crystal & space group & system & functional & remark & result & measured \\
\hline
CeTe3 & #63 & - & DFT (r2SCAN) & in its own antiferromagnetic order & net magnetic moment 0.00 μB per atom & - \\
OsGe2 & #12 & - & OFR2 & - & lattice constant a 8.970 Å; lattice constant b 3.106 Å; lattice constant c 7.667 Å; cell angle β 119.19 degrees & - \\
Nb2Sr2O7 & #36 & geometry optimized at the r²SCAN+rVV10 level & DFT (r2SCAN) & of the electrons alone, at long wavelengths & refractive index 2.09; birefringence 0.127 & refractive index 2.16 (at 589 nm, middle principal value) \\
RhCeAs & #62 & - & BLYP & - & elastic constant C33 175 GPa; elastic constant C44 21.5 GPa; elastic constant C66 24.1 GPa & - \\
CeNaP2Se6 & #14 & - & r²SCAN+D3 & - & net magnetic moment 0.10 μB per atom & - \\
anglesite (PbSO4) & #62 & - & hybrid DFT (HSE06) & - & volume 13.8 Å³ per atom & - \\
Mg3Al2Si3O12 & Ia-3d & - & optB88-vdW & - & calculated least direct gap 5.23 eV & band gap 8.7 eV (pyrope, 300 K, normal-incidence specular reflectance) \\
diamond cubic Si & #227 & - & revTPSS & - & elastic constant C33 157 GPa; elastic constant C44 75.6 GPa; elastic constant C66 75.6 GPa & C33 165.7 GPa (single crystal, literature standard; sample axes, axes 1 and 2 not cube axes), C44 79.2 GPa (diamond, single crystal) \\
6H-perovskite ZnBa3Sb2O9 & - & - & DFT (r2SCAN) & - & volume 14.4 Å³ per atom & volume 14.29 Å³/atom (diffraction) \\
cubic NbKO3 & - & - & vdW-DF3-opt2 & - & volume 12.8 Å³ per atom & NbKO3 (P4mm): volume 12.98 Å³/atom (diffraction) \\
hexagonal SnPt & - & - & SCAN & - & formation energy -0.68 eV per atom & formation enthalpy -117 kJ/mol (NiAs type, 298 K) \\
chalcostibite CuSbS2 & - & - & hybrid DFT (HSE06) & - & volume 21.0 Å³ per atom & volume 20.70 Å³/atom (diffraction) \\